Simulation summary

Y3In4N7 (space group C2/m) by PW91 (remark: doubtful) -> mh* (harmonic average over directions) 0.615 m₀
Hf2SnPtS8 (space group P2/m), -2.4% uniaxial strain along [100], other dimensions held by revPBE -> mh* (harmonic average over directions) 0.641 m₀
Pb3F5Cl (space group Cmc2_1), pressure: 4.5 GPa by DFT-PBEsol -> mh* (harmonic average over directions) 4.455 m₀
WMoS2Se2 (space group Pm) by GFN1-xTB (tight binding) -> mh* (harmonic average over directions) 0.627 m₀, G_VRH 32.46 GPa, E_Hill 81.11 GPa, νH 0.249
AlBN2 (space group P-6m2) by PW91 (remark: doubtful) -> mh* (harmonic average over directions) 1.912 m₀
barium titanium lead oxide Ba2TiPbO6 (space group Fm-3m) by revTPSS -> mh* (harmonic average over directions) 1.140 m₀
lead titanium tin oxide Pb3Ti2SnO9 (space group P4/mmm), pressure: 6 GPa by DFT-r2SCAN (remark: doubtful) -> mh* (harmonic average over directions) 0.489 m₀
tantalum niobium vanadium oxide TaNb2VO10 (space group P-4), (001) in-plane biaxial strain of -3.6% by DFT-PBE -> mh* (harmonic average over directions) 1.865 m₀
alpha-Si3N4, (0001) in-plane biaxial strain of -1.5% by DFT (LDA) -> mh* (harmonic average over directions) 1.511 m₀
silver aluminum oxide AgAlO2 (space group P6_3/mmc), (0001) in-plane biaxial strain of +1.5% by DFT-PBEsol (remark: doubtful) -> mh* (harmonic average over directions) 2.540 m₀
tantalum niobium oxide TaNbO5 (space group Pm) by DFT (LDA) (remark: doubtful) -> mh* (harmonic average over directions) 1.999 m₀
Y2SSe2 (space group P-6m2) by rSCAN -> mh* (harmonic average over directions) 0.322 m₀
potassium manganese sulfide K2MnS2 (space group Ibam), -0.8% uniaxial deformation along [100] by DFT-PBEsol -> mh* (harmonic average over directions) 0.932 m₀, highest spin moment of any atom 4.057 μ_B, E(ε) − E(0) 0.181 meV/atom, uniaxial stress (+ tensile, − compressive) -0.183 GPa [experiment: unstrained K2MnS2 (orthorhombic K2MnS2 type, Ibam): ordered moment 2.279 μB (single crystal, for Mn, 4 K, single-crystal neutron diffraction)]
platinum sulfide PtS2, two-dimensional structure, both in-plane lattice constants changed by +1% by DFT-PBEsol -> mh* (harmonic average over directions) 0.747 m₀, E(ε) − E(0) 2.180 meV/atom, mean in-plane 2D stress (positive = tensile) 1.101 N/m
cubic LaAlO3 (space group Pm-3m), +1% biaxial strain in the (111) plane by DFT-PBE (remark: doubtful) -> mh* (harmonic average over directions) 0.863 m₀
calcium nickel molybdenum oxide Ca2NiMoO6 (space group Fm-3m) by DFT-PBEsol (remark: doubtful) -> mh* (harmonic average over directions) 0.649 m₀